Calculated properties

[LAK] cubic SrRuO3 in Pm-3m, at 7.5 GPa: computed energy band gap = 0.0 eV; vs lab value: SrRuO3 (phase not stated) at ambient pressure: band gap = 0 eV (metallic, no gap)
[PET-OMat-S (machine-learned potential)] GaAl2In3Cu6O12 in P-31m, No. 162, (0001) biaxial strain, ε = +1%: average volume per atom = 13 A^3/atom
[PBE+D3] ordered In0.5Ga0.5Se0.5Te0.5 in P-6m2, No. 187, uniaxial [11-20] strain of +3.6%: computed energy band gap = 0.0 eV
[rSCAN] Fe4N in Pm-3m, +0.5% uniaxial strain along [001] (remark: doubtful): elastic strain energy = 0.206 meV/atom, σ (uniaxial, tension positive) = 1.177 GPa
[PBEsol] γ-CuTi-type AgTi, uniaxial [100] strain of -1.5%: cell parameter along the c axis = 8.108 Å, calculated density = 7.853 g/cc, nearest-neighbor distance averaged over all atoms = 2.796 Å, minimum first-shell coordination distance d_min of Ti = 2.762 Å, longest Ti–neighbour distance in the first coordination sphere = 2.896 Å, ⟨ε_⊥⟩ = 0.427 %; vs lab value: unstrained AgTi (γCuTi type (B11), P4/nmm): c = 8.12 Å
[RPBE] GaS, two-dimensional (2D) nanosheet, uniaxially strained in-plane by -0.5%, normal to a shortest lattice vector: elastic strain energy = 0.183 meV/atom, 2D uniaxial stress σ (positive in tension) = -0.396 N/m
[PBEsol] theta-TaN in P-6m2, No. 187: average volume per atom = 11 A^3/atom; vs lab value: volume = 10.78 Å³/atom (diffraction)
[PBE] InBSb2 in P-4m2, No. 115 (remark: doubtful): DOS within ~0.2 eV of E_F = 0.140 states/eV per atom
[SevenNet-0 (machine-learned potential)] FeAuTe2 in Cm, No. 8, uniaxial [100] strain of +4.5% (remark: doubtful): elastic strain energy = 4.343 meV/atom, σ (uniaxial, tension positive) = 1.024 GPa
[SevenNet-0 (machine-learned potential)] Sr3ZrTi2O9 in P-3m1, +3% uniaxial strain along [0001], other dimensions held: elastic strain energy = 8.392 meV/atom, σ (uniaxial, tension positive) = 6.669 GPa
[PBE] InGa3N2As2 in Pm, at 8 GPa: DOS within ~0.2 eV of E_F = 0.113 states/eV per atom
[LDA] NaAs in P2_12_12_1, No. 19, 1 GPa (remark: doubtful: the cell may not be fully relaxed): computed energy band gap = 0.5 eV
[revTPSS] TiSiGeNbO8 in I-4m2, No. 119: DOS within ~0.4 eV of E_F = 0.229 states/eV per atom, DOS spin polarization near E_F = 73.92 %, largest atomic spin magnetic moment = 0.701 μ_B
[PBE] ordered SrHf0.5Ti0.5O3 in Pmm2, No. 25: formation enthalpy = -3.3 eV per atom
[HSE06@PBE] K2AgBiI6 in Fm-3m, at 2 GPa: computed E_g (direct) = 2.405 eV
[optB88-vdW] ordered W0.5Mo0.5As0.5P0.5 in Pmm2, No. 25: computed energy band gap = 0.0 eV
[PBE] VRuSb in F-43m, on the lattice of NbRuSb: isotropic shear modulus μ (Hill approximation) = 40.34 GPa, Hill-averaged Young's modulus = 108.4 GPa, elastic modulus C11 = 178.2 GPa, elastic modulus C12 = 84.41 GPa, elastic modulus C44 = 36.49 GPa
[PBE] RbAgO in I4/mmm: formation enthalpy = -0.8 eV per atom
[PET-OMat-S (machine-learned potential)] MgNiF4 in Cmmm: bulk modulus B_0 = 100 GPa
[PET-OMat-S (machine-learned potential)] VTi6SiC4 in P-6m2, No. 187: formation enthalpy = -0.7 eV per atom
[LDA] GePH6F, two-dimensional (2D) nanosheet (remark: doubtful): E_vac − E_VBM = 7.2 eV
[PBEsol] RuGe in P2_13, No. 198, using the NiGe cell parameters: nearest-neighbor distance averaged over all atoms = 2.399 Å, Ru-site bond length averaged over the 13 nearest neighbours = 2.665 Å
[PBEsol] Sn2Co2Cu3Ag in R3m, No. 160: lattice constant a = 4.243 Å, cell parameter along the c axis = 21.59 Å, calculated density = 9.676 g/cc, nearest-neighbor distance averaged over all atoms = 2.555 Å
[PBE+U] ScMn5Fe2O12 in C2/m: formation enthalpy = -2.0 eV per atom
[PBE+U] CrTlLiF6 in P-3, No. 147: average volume per atom = 14 A^3/atom
[PBEsol+D3] cubic perovskite KGeI3: directional harmonic mean hole mass ⟨1/m_h*⟩⁻¹ = 0.032 m_0
[PBEsol] ordered Mg0.375Zn0.25Cd0.375Se in Pm, No. 6: conduction-band effective mass = 0.11 m_0
[r²SCAN] ZrPbO2Se in P4/mmm, No. 123, 12 GPa: average volume per atom = 17 A^3/atom
[r²SCAN] TiVGa5 in Pmc21, -1% biaxial strain in the (010) plane: longest V–neighbour distance in the first coordination sphere = 2.734 Å, out-of-plane strain normal to (010) = 0.546 %
[PBEsol] SnZnAs2 in P-4m2, No. 115 (remark: doubtful: it includes the strain energy of another functional's geometry): energy relative to the P3m1 phase = -44.17 meV/atom
[PET-OMat-S (machine-learned potential)] Cd3Mg4S4Se3 in R3m, -2.4% biaxial strain in the (11-20) plane: elastic strain energy = 7.292 meV/atom, direction-averaged in-plane stress σ_ip (positive for tension) = -1.867 GPa
[PBE] GeSb2Te4, two-dimensional (2D) nanosheet, in-plane ε_xx = ε_yy = +1.5% (remark: doubtful): E_vac − E_VBM = 4.7 eV